Q: What does HISS give for MgRh2Al (P4/mmm)?
A: The computed band gap is 0.00 eV.

Q: What does DFT-PBEsol give for ZrTiCSe (R3m)?
A: The elastic constant C13 is 104.4 GPa, the elastic constant C33 is 328.6 GPa, the elastic constant C44 is 144.3 GPa, the Poisson's ratio (Hill average) is 0.206, the longitudinal speed of sound in a polycrystal is 7.146 km/s and the transverse speed of sound in a polycrystal is 4.349 km/s.

Task: estimate the DFT-PBEsol result for NaHSe (C2, monoclinic).
Answer: computed band gap 2.46 eV

Q: What does WC give for AgGaSeTe (Cc, monoclinic) (remark: doubtful: the gap is so narrow that the bands may be inverted)?
A: The electron effective mass is 0.04 electron masses.

Task: estimate the BEEF-vdW result for Cu2CdSiO4 (C2/m, monoclinic).
Answer: formation energy -1.33 eV per atom

Task: estimate the PET-MAD-S 1.6 (machine-learned potential) result for SrThCl6 (R-3, rhombohedral).
Answer: lowest optical phonon at the zone centre (negative if imaginary) 52.66 cm⁻¹

Q: What does LAK give for AuAl (P-6m2, hexagonal)?
A: The volume is 19.2 Å³ per atom.

Task: estimate the r2SCAN+SOC result for In7P4Sb3 (R3m, rhombohedral) (remark: doubtful: it includes the strain energy of another functional's geometry).
Answer: formation energy -0.26 eV per atom

Q: What does WC give for Cs3AuBr2 (I4/mmm, tetragonal) (remark: doubtful: it includes the strain energy of another functional's geometry)?
A: The formation energy is -1.31 eV per atom.

Task: estimate the hybrid DFT (HSE06) result for Li2MgCl2Br2 (Cmmm, orthorhombic).
Answer: electron effective mass 0.34 electron masses

Task: estimate the PET-OMat-S (machine-learned potential) result for Pd2CuAl (Cmmm, orthorhombic).
Answer: formation energy -0.59 eV per atom

In the lab, AgBiS2 (P-3m1) shows a volume of 22.79 Å³/atom (diffraction).
Task: estimate the r2SCAN+SOC result for AgBiS2 (P-4m2, tetragonal).
Answer: volume 27.8 Å³ per atom

Task: estimate the MACE-MPA-0 (machine-learned potential) result for Ba2HfS4 (I4/mmm, tetragonal).
Answer: volume 27.8 Å³ per atom

Q: What does vdW-DF give for IrPd (P4/mmm, tetragonal)?
A: The resistivity times mean free path, ρλ (mean over directions) is 5.250 10⁻¹⁶ Ω m², the resistivity times mean free path, ρλ (in the basal plane) is 5.207 10⁻¹⁶ Ω m², the resistivity times mean free path, ρλ (along c) is 5.337 10⁻¹⁶ Ω m², the Poisson's ratio (Hill average) is 0.318, the longitudinal speed of sound in a polycrystal is 4.570 km/s and the transverse speed of sound in a polycrystal is 2.359 km/s.

Measurements on unstrained AgAlSe2 (I-42d) find a volume of 23.83 Å³/atom (diffraction).
Q: What does PBEsol+D3(BJ) give for AgAlSe2 (P-4m2, tetragonal) (+2.4% biaxial strain in the (001) plane)?
A: The volume is 23.7 Å³ per atom.

Task: estimate the PET-OMat-S (machine-learned potential) result for CsRb2NbSe3Te (Cm, monoclinic) (+2% uniaxial strain along [010]) (remark: without LO-TO splitting).
Answer: highest zone-center phonon 309 cm⁻¹

Q: What does r2SCAN+D3(BJ) give for TlNbO3 (R3m, rhombohedral)?
A: The formation energy is -2.28 eV per atom.

Q: What does PET-OMat-S (machine-learned potential) give for Pb3SnSe2S2 (C2/m, monoclinic)?
A: The formation energy is -0.52 eV per atom.

Task: estimate the SevenNet-l3i5 (machine-learned potential) result for Ga4PAsSb2 (R3m, rhombohedral).
Answer: shear modulus (Hill average) 25.68 GPa, Young's modulus (Hill average) 66.18 GPa, elastic constant C11 89.54 GPa, elastic constant C12 36.42 GPa, elastic constant C13 31.27 GPa and elastic constant C33 92.92 GPa

Q: What does DFT-PBEsol give for Cs2Sr2PBi (P4mm, tetragonal) (+1.5% biaxial strain in the (100) plane)?
A: The energy relative to the unstrained cell is 2.173 meV/atom and the mean in-plane stress, positive in tension is 0.535 GPa.

Task: estimate the hybrid DFT (HSE06) result for HfPdAl2 (P4/mmm, tetragonal).
Answer: formation energy -0.67 eV per atom

Q: What does hybrid DFT (HSE06) give for Sc4BS3 (Cmmm, orthorhombic)?
A: The lowest optical phonon at the zone centre (negative if imaginary) is 161.6 cm⁻¹.

Q: What does DFT (r2SCAN) give for Ca2AgO6I (R3, rhombohedral) (+4.5% uniaxial strain along [1-100]) (remark: doubtful: this method may have relaxed the cell to another structure than the given one)?
A: The static dielectric constant is 12.9.

Task: estimate the hybrid DFT (HSE06) result for Ca3PBr3 (Pm-3m, cubic) (-1.5% uniaxial strain along [001]).
Answer: computed smallest direct gap 2.462 eV

Task: estimate the GFN1-xTB (tight binding) result for B4PAs2Sb (Pmm2) (+1% biaxial strain in the (100) plane).
Answer: energy relative to the unstrained cell 2.987 meV/atom and mean in-plane stress, positive in tension 3.450 GPa

In the lab, SnSe2 (P-3m1) shows a band gap of 1.02 eV.
Q: What does DFT-PBEsol give for SnSe2 (Fdd2, orthorhombic)?
A: The computed band gap is 1.29 eV.

Task: estimate the vdW-DF-cx result for 2H-WTe2 (P63/mmc) (+1.6% uniaxial strain along [0001], other dimensions held).
Answer: lowest optical phonon at the zone centre (negative if imaginary) 23.81 cm⁻¹

Q: What does hybrid DFT (HSE06) give for Ca2Au2PSb (P3m1) (at 2 GPa)?
A: The volume is 22.5 Å³ per atom.

Q: What does r2SCAN+rVV10 give for Ga2As2STe5 (R3m, rhombohedral)?
A: The lowest optical phonon at the zone centre (negative if imaginary) is -29.19 cm⁻¹.

Task: estimate the PET-OMAD-S (machine-learned potential) result for TiGaSi (Cmcm, orthorhombic) (remark: without LO-TO splitting).
Answer: highest zone-center phonon 407 cm⁻¹

Q: What does DFT (r2SCAN) give for ordered Rb0.8K0.2H (R-3m, rhombohedral)?
A: The static dielectric constant is 7.5.

Q: What does BEEF-vdW give for Ag2HgSnS3Se (Cm) (+1% uniaxial strain along [010])?
A: The lowest optical phonon at the zone centre (negative if imaginary) is 19.35 cm⁻¹.